DFT results

Ag3Cu3Sn2 in Pmm2, +1.5% biaxial strain in the (100) plane, other dimensions held; PBEsol (remark: doubtful); strain-induced change in total energy: 5.570 meV atom⁻¹
ordered In0.5Ga0.5P in Pmn21, +2% [100] uniaxial strain, lateral dimensions fixed; GFN1-xTB (tight binding); strain-induced change in total energy: 3.479 meV atom⁻¹; uniaxial stress (tension positive): 2.272 GPa
InS in P63/mmc, lattice fixed to that of InSe; PBE+D3; calculated energy gap: 0.4 eV [experiment: unstrained InS (orthorhombic, Pnnm): band gap = 2.07 eV (4.2 K)]
CsKMgS2 in P-4m2; PBEsol; electron effective mass m*: 0.41 m0
InAlAsSb in P3m1; PBE+D3(BJ); average volume per atom: 29 Å³/atom
YNbO4 in Cmmm; PBEsol; heat of formation: -3.1 eV per atom
Ba2Zn3As2O2 in I4/mmm, +1.5% (100) biaxial strain; PET-MAD-S 1.6 (machine-learned potential); average volume per atom: 20 Å³/atom
LuRuB in P-62m, -1% biaxial strain in the (0001) plane; PBEsol; length of lattice vector a: 6.490 Å; lattice parameter c: 3.345 Å; theoretical density: 11.71 g/cm3; ⟨dNN⟩: 2.445 Å; shortest Ru–X distance (X in the first shell): 2.315 Å; longest center-to-vertex distance in the Ru coordination polyhedron: 2.847 Å
TaTiN2 in Imm2; PBEsol; average volume per atom: 10 Å³/atom
ordered Mg0.5Zn0.5Se in P3m1, +1.6% (0001) biaxial strain; PBEsol; average volume per atom: 25 Å³/atom
gamma-GaSe; RPBE+D3; average volume per atom: 25 Å³/atom [experiment: GaSe (P63/mmc): volume = 24.13 Å³/atom (diffraction)]
MgZn4O5 in R3m, +1.5% biaxial strain in the (0001) plane; LDA; calculated energy gap: 0.8 eV [experiment: Zn0.8Mg0.2O (alloy, wurtzite, P63mc): optical gap = 3.75 eV (film, 300 K, nominal composition, Mg fraction 0.1725 by EDX, Tauc plot of absorption)]
ordered In0.5Ga0.5Te in I222, uniaxial strain ∥ [100]: +1.5%; PBE; length of lattice vector a: 7.090 Å; unit-cell edge length b: 8.336 Å; lattice parameter c: 8.430 Å; theoretical density: 5.862 g/cm3; ⟨dNN⟩: 2.913 Å; shortest Ga–X distance (X in the first shell): 2.693 Å
CsCuBr3 in P63/mmc; PBEsol; calculated energy gap: 0.0 eV [experiment: CsCuBr3 (orthorhombic, face-sharing octahedral dimers, C2221): band gap = 1.8 eV (powder, 300 K, diffuse reflectance UV-Vis)]
wurtzite MgTe, +2.4% [0001] uniaxial strain, lateral dimensions fixed; GLLB-SC; calculated smallest valence-to-conduction band gap at the same k-point: 4.232 eV [experiment: unstrained MgTe (β, wurtzite, P63mc): band gap = 3.49 eV (direct)]
ordered Ga0.75Al0.25N in P3m1, +1% (10-10) biaxial strain; GW (G₀W₀@PBE); calculated energy gap: 3.4 eV [experiment: Ga0.75Al0.25N (alloy, P63mc): band gap = 3.95 eV (film, 106 nm, 300 K, spectroscopic ellipsometry)]
YInO3 in R32, lattice fixed to that of YScO3; HSE06; calculated smallest valence-to-conduction band gap at the same k-point: 4.575 eV
B1 LaAs, uniaxial strain ∥ [110]: +0.5%; PBEsol (remark: doubtful); electronic DOS in a window of about ±0.2 eV centered on the Fermi energy: 0.116 states/eV per atom
WN in P63mc; LDA; average volume per atom: 11 Å³/atom [experiment: WN (P-6m2): volume = 10.23 Å³/atom (diffraction)]
BiSbSe3 in R3m; LDA (remark: doubtful: it includes the strain energy of another functional's geometry); heat of formation: -0.3 eV per atom
LaScO3 in P3m1; PBE; electron effective mass m*: 1.04 m0
ordered Sn0.125Ge0.125Si0.75 in R3m; B3PW91; calculated energy gap: 1.2 eV
Ba3TiO5 in I4/mcm, +0.5% (110) biaxial strain; vdW-DF2 (remark: doubtful); electron effective mass m*: 1.50 m0
ordered PbS0.2Se0.8 in Immm, uniaxial strain ∥ [001]: +3.6%; LDA (VWN) (remark: doubtful: the gap is so narrow that the bands may be crossed or inverted); calculated energy gap: 0.1 eV